{"formula": "rhombohedral CoNiGeSi3", "sg": "R3m", "case": "+0.8% uniaxial strain along [0001]", "xc": "vdW-DF-C09", "volume [Å³ per atom]": 13.6}
{"formula": "tetragonal ordered Ga0.5Al0.5P", "sg": "P-4m2", "case": "-1.5% uniaxial strain along [100]", "xc": "PET-OMat-S (machine-learned potential)", "energy relative to the unstrained cell [meV/atom]": 1.913, "uniaxial stress, positive in tension [GPa]": -1.967}
{"formula": "rhombohedral ordered Na0.5Cs0.5SrCl3", "sg": "R3", "xc": "DD-RSH-CAM", "calculated smallest direct gap [eV]": 8.746}
{"formula": "rhombohedral SiP", "sg": "R3m", "xc": "rev-vdW-DF2", "calculated band gap [eV]": 0.20, "lab value": "SiP (Cmc21): band gap 1.71 eV"}